Calculated properties

triclinic RbCdIrBrCl5 (P1); GGA-PBEsol; arithmetic mean of the Voigt and Reuss shear moduli: 6.45 GPa; isotropic Young's modulus in the Voigt–Reuss–Hill (VRH) scheme: 17.22 GPa; frequency of the highest optical mode at Γ in the computed cell: 325.5 cm-1; formation energy referenced to the P312 phases of RbCdIrCl6 and RbCdIrBr6: -0.458 meV per atom; polycrystalline Poisson's ratio ν (Hill average): 0.335; longitudinal sound speed in the polycrystalline material: 2.551 km/s
orthorhombic Li2MgBr2Cl2 (Cmmm); WC; arithmetic mean of the Voigt and Reuss shear moduli: 14.73 GPa; isotropic Young's modulus in the Voigt–Reuss–Hill (VRH) scheme: 36.76 GPa; frequency of the highest optical mode at Γ in the computed cell: 370.9 cm-1; formation energy referenced to the Cmmm phases of Li2MgBr4 and Li2MgCl4: 7.253 meV per atom; polycrystalline Poisson's ratio ν (Hill average): 0.248; longitudinal sound speed in the polycrystalline material: 3.822 km/s
monoclinic Be3MgCd2Se6 (C2); PET-MAD-S 1.6 (machine-learned potential); arithmetic mean of the Voigt and Reuss shear moduli: 28.34 GPa; isotropic Young's modulus in the Voigt–Reuss–Hill (VRH) scheme: 73.45 GPa; frequency of the highest optical mode at Γ in the computed cell: 500.9 cm-1; formation energy referenced to the P-4m2 phases of BeMgSe2 and BeCdSe2: 0.071 meV per atom; polycrystalline Poisson's ratio ν (Hill average): 0.296; longitudinal sound speed in the polycrystalline material: 4.564 km/s
hexagonal Hg3S2Te (P63mc); GGA-PBEsol; arithmetic mean of the Voigt and Reuss shear moduli: 13.62 GPa; isotropic Young's modulus in the Voigt–Reuss–Hill (VRH) scheme: 37.53 GPa; second-order elastic constant C11: 69.71 GPa; second-order elastic constant C12: 44.47 GPa; second-order elastic constant C13: 36.77 GPa; second-order elastic constant C33: 84.48 GPa
In2Ga2AlP5 (Imm2); PET-OMat-S (machine-learned potential); arithmetic mean of the Voigt and Reuss shear moduli: 39.61 GPa; isotropic Young's modulus in the Voigt–Reuss–Hill (VRH) scheme: 99.89 GPa; frequency of the highest optical mode at Γ in the computed cell: 412.2 cm-1; formation energy referenced to the Imm2 phases of Ga4AlP5 and In4AlP5: 7.769 meV per atom; polycrystalline Poisson's ratio ν (Hill average): 0.261; calculated Vickers hardness (empirical relation): 5.981 GPa
orthorhombic Ba2SrY (Pmmm); PET-MAD-S 1.6 (machine-learned potential); arithmetic mean of the Voigt and Reuss shear moduli: 6.46 GPa; isotropic Young's modulus in the Voigt–Reuss–Hill (VRH) scheme: 16.79 GPa; polycrystalline Poisson's ratio ν (Hill average): 0.300; longitudinal sound speed in the polycrystalline material: 2.436 km/s; transverse elastic wave velocity in the polycrystal: 1.302 km/s; Debye temperature ΘD from the average sound velocity: 118.2 K
rhombohedral NaZr2BiTe2 (R-3m); MACE-MPA-0 (machine-learned potential); arithmetic mean of the Voigt and Reuss shear moduli: 16.38 GPa; isotropic Young's modulus in the Voigt–Reuss–Hill (VRH) scheme: 43.21 GPa; second-order elastic constant C11: 55.07 GPa; second-order elastic constant C12: 27.73 GPa; second-order elastic constant C13: 33.30 GPa; second-order elastic constant C33: 60.60 GPa
rhombohedral Mo3WO6 (R3); HSE; arithmetic mean of the Voigt and Reuss shear moduli: 189.1 GPa; isotropic Young's modulus in the Voigt–Reuss–Hill (VRH) scheme: 472.6 GPa; frequency of the highest optical mode at Γ in the computed cell: 754.2 cm-1; formation energy referenced to the R-3c phases of Mo2O3 and W2O3: -10.01 meV per atom; polycrystalline Poisson's ratio ν (Hill average): 0.250; longitudinal sound speed in the polycrystalline material: 7.868 km/s
cubic Ba2HfPdO6 (Fm-3m); GGA-PBEsol; arithmetic mean of the Voigt and Reuss shear moduli: 101.9 GPa; isotropic Young's modulus in the Voigt–Reuss–Hill (VRH) scheme: 255.1 GPa; second-order elastic constant C11: 345.0 GPa; second-order elastic constant C12: 84.50 GPa; second-order elastic constant C44: 86.40 GPa
rhombohedral Al4PAs2Sb (R3m); PET-MAD-S 1.6 (machine-learned potential); arithmetic mean of the Voigt and Reuss shear moduli: 36.78 GPa; isotropic Young's modulus in the Voigt–Reuss–Hill (VRH) scheme: 92.89 GPa; second-order elastic constant C11: 118.1 GPa; second-order elastic constant C12: 40.45 GPa; second-order elastic constant C13: 33.96 GPa; second-order elastic constant C33: 135.0 GPa
rhombohedral TiNbP2 (R3m); MACE-MPA-0 (machine-learned potential); arithmetic mean of the Voigt and Reuss shear moduli: 94.87 GPa; isotropic Young's modulus in the Voigt–Reuss–Hill (VRH) scheme: 232.2 GPa; second-order elastic constant C11: 228.4 GPa; second-order elastic constant C12: 56.29 GPa; second-order elastic constant C13: 110.3 GPa; second-order elastic constant C33: 279.2 GPa
InBN2 (I-42d); GGA-PBEsol; arithmetic mean of the Voigt and Reuss shear moduli: 124.2 GPa; isotropic Young's modulus in the Voigt–Reuss–Hill (VRH) scheme: 315.6 GPa; second-order elastic constant C11: 418.3 GPa; second-order elastic constant C12: 143.6 GPa; second-order elastic constant C13: 184.2 GPa
orthorhombic WTa3C4 (Amm2); PET-OMAD-S (machine-learned potential); arithmetic mean of the Voigt and Reuss shear moduli: 64.36 GPa; isotropic Young's modulus in the Voigt–Reuss–Hill (VRH) scheme: 177.7 GPa; polycrystalline Poisson's ratio ν (Hill average): 0.381; longitudinal sound speed in the polycrystalline material: 5.288 km/s; transverse elastic wave velocity in the polycrystal: 2.321 km/s; Debye temperature ΘD from the average sound velocity: 328.0 K
tetragonal InB2N2P (I-4m2); r²SCAN; arithmetic mean of the Voigt and Reuss shear moduli: 114.9 GPa; isotropic Young's modulus in the Voigt–Reuss–Hill (VRH) scheme: 287.1 GPa; second-order elastic constant C11: 378.9 GPa; second-order elastic constant C12: 40.69 GPa; second-order elastic constant C13: 124.7 GPa
tetragonal Sr2PtAu (P4/mmm); PET-OMat-S (machine-learned potential); arithmetic mean of the Voigt and Reuss shear moduli: 21.06 GPa; isotropic Young's modulus in the Voigt–Reuss–Hill (VRH) scheme: 54.73 GPa; second-order elastic constant C11: 76.67 GPa; second-order elastic constant C12: 31.47 GPa; second-order elastic constant C13: 29.77 GPa; second-order elastic constant C33: 74.10 GPa
orthorhombic Ta4MoW (Cmmm); PET-OMat-S (machine-learned potential); arithmetic mean of the Voigt and Reuss shear moduli: 52.45 GPa; isotropic Young's modulus in the Voigt–Reuss–Hill (VRH) scheme: 145.2 GPa; frequency of the highest optical mode at Γ in the computed cell: 209.6 cm-1; formation energy referenced to the Cmmm phases of Ta5W and Mo5W: -29.84 meV per atom; polycrystalline Poisson's ratio ν (Hill average): 0.384; longitudinal sound speed in the polycrystalline material: 4.184 km/s
marcasite-type RuSb2 (Pnnm); GGA-PBEsol; arithmetic mean of the Voigt and Reuss shear moduli: 83.36 GPa; isotropic Young's modulus in the Voigt–Reuss–Hill (VRH) scheme: 206.5 GPa; polycrystalline Poisson's ratio ν (Hill average): 0.239; longitudinal sound speed in the polycrystalline material: 5.171 km/s; transverse elastic wave velocity in the polycrystal: 3.030 km/s; Debye temperature ΘD from the average sound velocity: 362.5 K [measured: Debye temperature 359 K (single crystal, calorimetric, specific heat)]
SnZnSeTe (Pmn21); r2SCAN+rVV10; arithmetic mean of the Voigt and Reuss shear moduli: 11.39 GPa; isotropic Young's modulus in the Voigt–Reuss–Hill (VRH) scheme: 28.25 GPa; polycrystalline Poisson's ratio ν (Hill average): 0.241
tetragonal BaTiN2 (P4/nmm); PET-OMAD-S (machine-learned potential); arithmetic mean of the Voigt and Reuss shear moduli: 48.70 GPa; isotropic Young's modulus in the Voigt–Reuss–Hill (VRH) scheme: 126.8 GPa; polycrystalline Poisson's ratio ν (Hill average): 0.302; longitudinal sound speed in the polycrystalline material: 5.504 km/s; transverse elastic wave velocity in the polycrystal: 2.933 km/s; Debye temperature ΘD from the average sound velocity: 390.1 K
monoclinic Zn3AsBrCl2 (Pm); PET-OMAD-S (machine-learned potential); arithmetic mean of the Voigt and Reuss shear moduli: 13.40 GPa; isotropic Young's modulus in the Voigt–Reuss–Hill (VRH) scheme: 34.78 GPa; frequency of the highest optical mode at Γ in the computed cell: 305.6 cm-1; formation energy referenced to the Pm phases of Zn3AsCl3 and Zn3AsBr3: 5.893 meV per atom; polycrystalline Poisson's ratio ν (Hill average): 0.298; longitudinal sound speed in the polycrystalline material: 3.422 km/s
tetragonal Ru3GeSi2 (P4/mmm); PET-MAD-S 1.6 (machine-learned potential); arithmetic mean of the Voigt and Reuss shear moduli: 121.6 GPa; isotropic Young's modulus in the Voigt–Reuss–Hill (VRH) scheme: 307.8 GPa; second-order elastic constant C11: 435.0 GPa; second-order elastic constant C12: 112.4 GPa; second-order elastic constant C13: 112.5 GPa; second-order elastic constant C33: 420.2 GPa
monoclinic B2BrI5 (Pm); PET-OMat-S+D3(BJ) (machine-learned potential); arithmetic mean of the Voigt and Reuss shear moduli: 4.37 GPa; isotropic Young's modulus in the Voigt–Reuss–Hill (VRH) scheme: 10.59 GPa; polycrystalline Poisson's ratio ν (Hill average): 0.211
rhombohedral Rb3WO3F3 (R3); GGA-PBEsol; arithmetic mean of the Voigt and Reuss shear moduli: 12.78 GPa; isotropic Young's modulus in the Voigt–Reuss–Hill (VRH) scheme: 33.90 GPa; second-order elastic constant C11: 55.34 GPa; second-order elastic constant C12: 30.19 GPa; second-order elastic constant C13: 24.81 GPa
trigonal LaMnNbO6 (P312); PET-OMat-S (machine-learned potential); arithmetic mean of the Voigt and Reuss shear moduli: 51.48 GPa; isotropic Young's modulus in the Voigt–Reuss–Hill (VRH) scheme: 137.1 GPa; second-order elastic constant C11: 242.7 GPa; second-order elastic constant C12: 117.2 GPa; second-order elastic constant C13: 92.89 GPa; second-order elastic constant C33: 163.5 GPa
orthorhombic Hg2ZnSSe2 (Imm2); Stillinger-Weber (force field); arithmetic mean of the Voigt and Reuss shear moduli: 23.84 GPa; isotropic Young's modulus in the Voigt–Reuss–Hill (VRH) scheme: 63.61 GPa; polycrystalline Poisson's ratio ν (Hill average): 0.334; longitudinal sound speed in the polycrystalline material: 3.641 km/s; transverse elastic wave velocity in the polycrystal: 1.818 km/s; Debye temperature ΘD from the average sound velocity: 207.1 K
tetragonal TaPt4 (I4/m); SevenNet-l3i5 (machine-learned potential); arithmetic mean of the Voigt and Reuss shear moduli: 60.76 GPa; isotropic Young's modulus in the Voigt–Reuss–Hill (VRH) scheme: 169.0 GPa; second-order elastic constant C11: 326.3 GPa; second-order elastic constant C12: 218.9 GPa; second-order elastic constant C13: 228.8 GPa; second-order elastic constant C33: 316.3 GPa
cubic LiTaPtZn (F-43m); PET-OMat-S (machine-learned potential); arithmetic mean of the Voigt and Reuss shear moduli: 67.72 GPa; isotropic Young's modulus in the Voigt–Reuss–Hill (VRH) scheme: 177.9 GPa; second-order elastic constant C11: 199.7 GPa; second-order elastic constant C12: 138.8 GPa; second-order elastic constant C44: 114.7 GPa; polycrystalline Poisson's ratio ν (Hill average): 0.314
tetragonal Y4RuAg3 (P4/mmm); PET-OMat-S (machine-learned potential); arithmetic mean of the Voigt and Reuss shear moduli: 29.47 GPa; isotropic Young's modulus in the Voigt–Reuss–Hill (VRH) scheme: 77.86 GPa; second-order elastic constant C11: 112.0 GPa; second-order elastic constant C12: 49.69 GPa; second-order elastic constant C13: 57.94 GPa; second-order elastic constant C33: 98.47 GPa
tetragonal BaBe2Sb2 (I4/mmm); MACE-MPA-0 (machine-learned potential); arithmetic mean of the Voigt and Reuss shear moduli: 10.04 GPa; isotropic Young's modulus in the Voigt–Reuss–Hill (VRH) scheme: 28.43 GPa; second-order elastic constant C11: 101.9 GPa; second-order elastic constant C12: 26.68 GPa; second-order elastic constant C13: 45.07 GPa; second-order elastic constant C33: 68.40 GPa
Ba2AuAlO4 (P4/mmm); GGA-PBEsol; arithmetic mean of the Voigt and Reuss shear moduli: 44.53 GPa; isotropic Young's modulus in the Voigt–Reuss–Hill (VRH) scheme: 117.5 GPa; second-order elastic constant C11: 160.2 GPa; second-order elastic constant C12: 88.59 GPa; second-order elastic constant C13: 71.28 GPa
monoclinic K2CaBr4 (C2/m); SevenNet-l3i5+D3(BJ) (machine-learned potential); arithmetic mean of the Voigt and Reuss shear moduli: 9.00 GPa; isotropic Young's modulus in the Voigt–Reuss–Hill (VRH) scheme: 23.26 GPa; polycrystalline Poisson's ratio ν (Hill average): 0.293; longitudinal sound speed in the polycrystalline material: 3.100 km/s; transverse elastic wave velocity in the polycrystal: 1.678 km/s; Debye temperature ΘD from the average sound velocity: 174.7 K
NaLiCuPS4 (I-4); PET-OMAD-S+D3(BJ) (machine-learned potential) (remark: doubtful: it relaxed to a cell whose proportions differ from the given one's by over 8%); arithmetic mean of the Voigt and Reuss shear moduli: 17.02 GPa; isotropic Young's modulus in the Voigt–Reuss–Hill (VRH) scheme: 45.24 GPa; second-order elastic constant C11: 87.10 GPa; second-order elastic constant C12: 41.82 GPa; second-order elastic constant C13: 39.03 GPa; second-order elastic constant C33: 38.05 GPa